[DFT (PBEsol)] CaCu5-type LaNi5 (P6/mmm), +0.8% biaxial strain in the (0001) plane: theoretical E_g = 0.00 eV [measured: unstrained LaNi5 (P6/mmm): band gap 0 eV (a metal, no gap)]